DFT results

Crystal & Space group & System & Theory & Cell volume per atom [Å³ per atom] & experimental value \\
\hline
Ga$_3$YZn & I4mm & - & PET-OMAD-S (machine-learned potential) & 18.1 & - \\
CuHg2ScTe4 & Cm & - & HSE06 hybrid DFT & 33.0 & - \\
SSeSn$_2$Te$_2$ & Pm & - & PET-OMat-S (machine-learned potential) & 31.6 & - \\
Ba$_3$Se$_5$Ti & I4/mcm & - & GGA-PBEsol & 29.4 & - \\
Ga2Al2P3Sb & R3m & - & HSE06 hybrid DFT & 22.5 & - \\
Al$_2$O$_7$Si$_2$ & C2/m & - & SevenNet-l3i5 (machine-learned potential) & 10.0 & - \\
AlCd & P-6m2 & 1 + 1 superlattice & GGA-PBEsol & 19.3 & - \\
strontium dichloride & P4$_2$/mnm & - & MACE-MPA-0 (machine-learned potential) & 34.8 & SrCl2 (Fm-3m): volume = 28.30 Å³/atom (diffraction) \\